Experimentally, CePt2 (Fd-3m) has a = 7.73 Å (MgCu2 type (C15), X-ray diffraction). BLYP gives MgCu2-type CePt2 a unit-cell edge length a of 7.948 angstrom.
Experiment gives As (R-3m) a = 3.76, c = 10.555 Å (powder, 298 K). HSE06+D3 gives gray As (R-3m, #166) a unit-cell edge length a of 3.728 angstrom and a lattice parameter c of 10.044 angstrom.